Simulation summary

According to PET-OMAD-S (machine-learned potential), Pd₂Se₃ (#148) has an average volume per atom of 19.8 Å³ per atom.
According to r2SCAN, CuNiRh₈ (#123) (at 8 GPa) has an average volume per atom of 12.9 Å³ per atom.
At the r2SCAN level, As₂Be (#15) (at 8 GPa) shows an average volume per atom of 17.4 Å³ per atom.
At the HSE06 level, FeSi₂ (#64) ((100) in-plane biaxial strain of -1.5%) shows an average volume per atom of 11.8 Å³ per atom. In the lab, unstrained FeSi2 (Cmce) shows a volume of 12.54 Å³/atom (diffraction).
According to TPSS, LiMoO₄Rb (#173) has an average volume per atom of 18.9 Å³ per atom.
According to r2SCAN, Pd₂Si (#189) ((11-20) in-plane biaxial strain of -3%) has an average volume per atom of 13.9 Å³ per atom. As measured, unstrained Pd2Si (P-62m) has a volume of 13.94 Å³/atom (diffraction).
According to CHGNet 0.3.0 (machine-learned potential), NiPt (#38) (uniaxial strain ε = -0.5% along [001]) has an average volume per atom of 13.4 Å³ per atom.
At the r2SCAN+rVV10 level, GaNF (C2/m) shows an average volume per atom of 19.2 Å³ per atom.